r²SCAN run on GaBaP2O8 (#12) finished: calculated band gap = 0.00 eV
Hartree-Fock run on Ag2K2Rb2AsP (#1), P1-ordered, unlike-pair fraction 50% (remark: doubtful: it includes the strain energy of another functional's geometry) finished: energy relative to the Pm order = 0.329 meV/atom
DFT-LDA run on TaRuCoGa (F-43m), +2% biaxial strain in the (111) plane, other dimensions held finished: density of states within about 0.2 eV of the Fermi level = 0.671 states/eV per atom, mean Fermi velocity = 2.542 10⁵ m/s, spin polarisation near the Fermi level = 28.90 %, largest spin moment on one atom = 0.663 μB, magnetocrystalline anisotropy (positive for an easy axis) = 0.006 meV/atom, magnetocrystalline anisotropy per volume (positive for an easy axis) = 0.074 MJ/m³
RS-DDH run on Ga2Li2Se3Te (#5) finished: calculated band gap = 3.06 eV
r²SCAN+D3(BJ) run on C4H5BrClN3 (P-1) finished: volume = 11.8 Å³/atom; vs experimental value: volume 11.97 Å³/atom (158 K, diffraction)
HISS run on Cr7Ge (Pm-3), -2% biaxial strain in the (111) plane finished: density of states within about 0.2 eV of the Fermi level = 0.441 states/eV per atom, energy relative to the unstrained cell = 4.977 meV/atom, mean in-plane stress, positive in tension = -4.277 GPa
MACE-MPA-0 (machine-learned potential) run on Mo7Ru (Im-3m) finished: longitudinal speed of sound in a polycrystal = 6.266 km/s, transverse speed of sound in a polycrystal = 2.891 km/s, elastic Debye temperature = 389.3 K
r²SCAN+SOC run on ZnPd3Sr2Ge4 (#115) finished: calculated band gap = 0.00 eV